Simulation summary

| Crystal | Space group | Case | experiment | Method | Theoretical smallest direct gap [eV] |
|---|---|---|---|---|---|
| rocksalt MgS (110) surface | Fm-3m | 9.2 Å film | - | DFT-PBEsol | 1.429 |
| InGaAlP3 | P3m1 | - | - | HSE06@PBE | 1.946 |
| CuPt-ordered GaP0.5As0.5 | - | - | GaP0.5As0.5 (alloy, F-43m): smallest direct gap 2.04 eV (polycrystal, 1e+17 carriers per cm³, 300 K, electroreflectance) | HSE06@PBE | 1.805 |
| ordered Mg0.5Zn0.5O (010) surface | Pmc2_1 | 16.8 Å film | Mg0.5Zn0.5O (alloy, P63mc): band gap 4.5 eV (film) | HSE06@PBE | 3.471 |